Simulation summary

AlB3N2P2 (R3m) was studied in MACE-MPA-0 (machine-learned potential), where its polycrystalline shear modulus in the Voigt-Reuss-Hill approximation equals 72.93 GPa, its Hill-averaged Young's modulus equals 192.4 GPa, its single-crystal elastic constant C11 equals 277.8 GPa, its single-crystal elastic constant C12 equals 161.8 GPa, its single-crystal elastic constant C13 equals 93.37 GPa and its single-crystal elastic constant C33 equals 345.8 GPa.
1T-HfSe2 (P-3m1) was studied in PET-MAD-S 1.6+D3(BJ) (machine-learned potential), where its polycrystalline shear modulus in the Voigt-Reuss-Hill approximation equals 27.80 GPa, its Hill-averaged Young's modulus equals 67.90 GPa, its single-crystal elastic constant C11 equals 116.7 GPa, its single-crystal elastic constant C12 equals 22.64 GPa, its single-crystal elastic constant C13 equals 11.10 GPa and its single-crystal elastic constant C33 equals 62.23 GPa.
Within MACE-MPA-0 (machine-learned potential), HfO2 (Pca2_1) is found to have a polycrystalline shear modulus in the Voigt-Reuss-Hill approximation of 104.6 GPa and a Hill-averaged Young's modulus of 268.7 GPa. Experimentally, HfO2 (P21/c) has a shear modulus of 109.2 GPa (powder, sonic resonance at room temperature). Experimentally, HfO2 (phase not stated) has a Young's modulus of 220 GPa.
rock salt VN (Fm-3m) was studied in GFN1-xTB (tight binding), where its polycrystalline shear modulus in the Voigt-Reuss-Hill approximation equals 44.65 GPa, its Hill-averaged Young's modulus equals 122.8 GPa, its single-crystal elastic constant C11 equals 215.5 GPa, its single-crystal elastic constant C12 equals 137.0 GPa, its single-crystal elastic constant C44 equals 48.66 GPa and its Poisson's ratio from the Hill-averaged bulk and shear moduli equals 0.375. In the lab, VN (Fm-3m) shows a shear modulus of 142 GPa (NaCl type) and a Young's modulus of 380 GPa (cubic, 298 K). In the lab, VN (Fm-3m) shows a C11 of 533 GPa (film, line-focus acoustic microscopy) and a Poisson's ratio of 0.256 (film, VRH average of measured elastic constants). In the lab, VN (cubic, Fm-3m) shows a C12 of 121 GPa (epitaxial single-crystal film on MgO(001), 1.2 um thick, SAW velocity directional variation) and a C44 of 138 GPa (epitaxial single-crystal film on MgO(001), 1.2 um thick, SAW velocity directional variation).
Cu3Hf (P6_3/mmc) was studied in PET-OMat-S (machine-learned potential), where its polycrystalline shear modulus in the Voigt-Reuss-Hill approximation equals 26.65 GPa, its Hill-averaged Young's modulus equals 74.81 GPa, its single-crystal elastic constant C11 equals 157.1 GPa, its single-crystal elastic constant C12 equals 122.8 GPa, its single-crystal elastic constant C13 equals 101.9 GPa and its single-crystal elastic constant C33 equals 198.0 GPa.
Within PET-OMat-S (machine-learned potential), Ga2InNAs2 (P3m1) is found to have a polycrystalline shear modulus in the Voigt-Reuss-Hill approximation of 15.66 GPa, a Hill-averaged Young's modulus of 43.39 GPa, a single-crystal elastic constant C11 of 71.59 GPa, a single-crystal elastic constant C12 of 60.23 GPa, a single-crystal elastic constant C13 of 42.38 GPa and a single-crystal elastic constant C33 of 145.0 GPa.
Within PET-MAD-S 1.6 (machine-learned potential), Cd5Zn5S2Se8 (Cm) is found to have a polycrystalline shear modulus in the Voigt-Reuss-Hill approximation of 21.29 GPa and a Hill-averaged Young's modulus of 56.63 GPa.
In2CuTe4 (I-4) was studied in MACE-MPA-0 (machine-learned potential), where its polycrystalline shear modulus in the Voigt-Reuss-Hill approximation equals 9.76 GPa, its Hill-averaged Young's modulus equals 25.48 GPa, its single-crystal elastic constant C11 equals 28.34 GPa, its single-crystal elastic constant C12 equals 18.65 GPa, its single-crystal elastic constant C13 equals 17.97 GPa and its single-crystal elastic constant C33 equals 31.48 GPa.
CoFeIrSi (F-43m) was studied in MACE-MPA-0 (machine-learned potential), where its polycrystalline shear modulus in the Voigt-Reuss-Hill approximation equals 58.88 GPa, its Hill-averaged Young's modulus equals 163.5 GPa, its single-crystal elastic constant C11 equals 275.7 GPa, its single-crystal elastic constant C12 equals 229.9 GPa, its single-crystal elastic constant C44 equals 108.5 GPa and its Poisson's ratio from the Hill-averaged bulk and shear moduli equals 0.389.
rock salt BaO was studied in DFT (PBE), where its polycrystalline shear modulus in the Voigt-Reuss-Hill approximation equals 35.39 GPa, its Hill-averaged Young's modulus equals 90.77 GPa, its single-crystal elastic constant C11 equals 116.4 GPa, its single-crystal elastic constant C12 equals 46.05 GPa and its single-crystal elastic constant C44 equals 35.54 GPa. In experiments on BaO (Fm-3m), the shear modulus is 36.7 GPa, the C11 is 121 GPa (rocksalt), the C12 is 50 GPa and the C44 is 34 GPa (single crystal, single-crystal ultrasonics).
Within MACE-MPA-0 (machine-learned potential), Ta2YLaO8 (P2) is found to have a polycrystalline shear modulus in the Voigt-Reuss-Hill approximation of 57.48 GPa, a Hill-averaged Young's modulus of 150.0 GPa, a Poisson's ratio from the Hill-averaged bulk and shear moduli of 0.304, a polycrystalline P-wave velocity of 5.260 km s⁻¹, a S-wave velocity of the polycrystalline material of 2.789 km s⁻¹ and an elastic-constant Debye temperature T_D of 390.3 K.
delta-TaN (Fm-3m) was studied in CHGNet 0.3.0 (machine-learned potential), where its polycrystalline shear modulus in the Voigt-Reuss-Hill approximation equals 10.13 GPa, its Hill-averaged Young's modulus equals 30.06 GPa, its single-crystal elastic constant C11 equals 339.9 GPa, its single-crystal elastic constant C12 equals 272.7 GPa, its single-crystal elastic constant C44 equals 3.15 GPa and its Poisson's ratio from the Hill-averaged bulk and shear moduli equals 0.483. Experimentally, TaN (ε, P-62m) has a Young's modulus of 575.65 GPa (293 K).
AlCo2W (P4/mmm) was studied in MACE-MPA-0 (machine-learned potential), where its polycrystalline shear modulus in the Voigt-Reuss-Hill approximation equals 124.1 GPa, its Hill-averaged Young's modulus equals 321.4 GPa, its single-crystal elastic constant C11 equals 400.6 GPa, its single-crystal elastic constant C12 equals 169.2 GPa, its single-crystal elastic constant C13 equals 202.5 GPa and its single-crystal elastic constant C33 equals 396.1 GPa.
Within MACE-MPA-0 (machine-learned potential), ScInCu2O4 (P-3m1) is found to have a polycrystalline shear modulus in the Voigt-Reuss-Hill approximation of 36.15 GPa, a Hill-averaged Young's modulus of 98.78 GPa, a single-crystal elastic constant C11 of 175.5 GPa, a single-crystal elastic constant C12 of 71.13 GPa, a single-crystal elastic constant C13 of 86.02 GPa and a single-crystal elastic constant C33 of 316.2 GPa.
Ni5PtFe2 (Pmmm) was studied in PET-OMat-S (machine-learned potential), where its polycrystalline shear modulus in the Voigt-Reuss-Hill approximation equals 92.71 GPa, its Hill-averaged Young's modulus equals 235.7 GPa, its Poisson's ratio from the Hill-averaged bulk and shear moduli equals 0.271, its polycrystalline P-wave velocity equals 5.273 km s⁻¹, its S-wave velocity of the polycrystalline material equals 2.954 km s⁻¹ and its elastic-constant Debye temperature T_D equals 430.9 K.
Within PET-MAD-S 1.6 (machine-learned potential), CdZnSSe (P3m1) is found to have a polycrystalline shear modulus in the Voigt-Reuss-Hill approximation of 20.96 GPa, a Hill-averaged Young's modulus of 56.29 GPa, a single-crystal elastic constant C11 of 88.05 GPa, a single-crystal elastic constant C12 of 46.57 GPa, a single-crystal elastic constant C13 of 40.28 GPa and a single-crystal elastic constant C33 of 108.6 GPa.
Ga4SbAs3 (P-43m) was studied in PBE+D3(BJ) (remark: doubtful), where its polycrystalline shear modulus in the Voigt-Reuss-Hill approximation equals 36.10 GPa, its Hill-averaged Young's modulus equals 90.41 GPa, its single-crystal elastic constant C11 equals 94.35 GPa, its single-crystal elastic constant C12 equals 44.01 GPa, its single-crystal elastic constant C44 equals 45.98 GPa and its Poisson's ratio from the Hill-averaged bulk and shear moduli equals 0.252.
Within MACE-MPA-0 (machine-learned potential), SnS2O6 (Pa-3) is found to have a polycrystalline shear modulus in the Voigt-Reuss-Hill approximation of 25.99 GPa, a Hill-averaged Young's modulus of 67.97 GPa, a single-crystal elastic constant C11 of 79.06 GPa, a single-crystal elastic constant C12 of 48.73 GPa, a single-crystal elastic constant C44 of 37.29 GPa and a Poisson's ratio from the Hill-averaged bulk and shear moduli of 0.307.
Within GFN1-xTB (tight binding), CGeSi4 (P3m1) is found to have a polycrystalline shear modulus in the Voigt-Reuss-Hill approximation of 33.35 GPa, a Hill-averaged Young's modulus of 89.23 GPa, a single-crystal elastic constant C11 of 124.2 GPa, a single-crystal elastic constant C12 of 77.32 GPa, a single-crystal elastic constant C13 of 55.60 GPa and a single-crystal elastic constant C33 of 208.8 GPa.
ordered Nb0.25Ta0.75O2 (P4/mmm) was studied in MACE-MPA-0 (machine-learned potential), where its polycrystalline shear modulus in the Voigt-Reuss-Hill approximation equals 62.09 GPa, its Hill-averaged Young's modulus equals 174.3 GPa, its single-crystal elastic constant C11 equals 382.9 GPa, its single-crystal elastic constant C12 equals 324.2 GPa, its single-crystal elastic constant C13 equals 202.2 GPa and its single-crystal elastic constant C33 equals 489.7 GPa.
Within SevenNet-0 (machine-learned potential), SnPb6Se7 (R-3) is found to have a polycrystalline shear modulus in the Voigt-Reuss-Hill approximation of 18.13 GPa, a Hill-averaged Young's modulus of 47.48 GPa, a single-crystal elastic constant C11 of 64.99 GPa, a single-crystal elastic constant C12 of 24.30 GPa, a single-crystal elastic constant C13 of 35.16 GPa and a single-crystal elastic constant C33 of 54.25 GPa.
Within PET-OMat-S (machine-learned potential), Ga5PtW2 (P4/mmm) is found to have a polycrystalline shear modulus in the Voigt-Reuss-Hill approximation of 44.10 GPa, a Hill-averaged Young's modulus of 120.4 GPa, a single-crystal elastic constant C11 of 204.5 GPa, a single-crystal elastic constant C12 of 168.2 GPa, a single-crystal elastic constant C13 of 92.74 GPa and a single-crystal elastic constant C33 of 229.3 GPa.
PdNi (Imma) was studied in EAM (force field), where its polycrystalline shear modulus in the Voigt-Reuss-Hill approximation equals 49.37 GPa, its Hill-averaged Young's modulus equals 133.9 GPa, its max. Γ phonon freq. (computed cell) equals 261.4 cm-1, its relative energy E_rel (reference: R-3m ordering) equals -7.104 meV per atom, its Poisson's ratio from the Hill-averaged bulk and shear moduli equals 0.356 and its polycrystalline P-wave velocity equals 4.610 km s⁻¹.
Within PET-OMAD-S+D3(BJ) (machine-learned potential), HfCdBr6 (R3) is found to have a polycrystalline shear modulus in the Voigt-Reuss-Hill approximation of 9.81 GPa, a Hill-averaged Young's modulus of 24.55 GPa, a single-crystal elastic constant C11 of 33.80 GPa, a single-crystal elastic constant C12 of 12.21 GPa, a single-crystal elastic constant C13 of 6.61 GPa and a single-crystal elastic constant C33 of 30.29 GPa.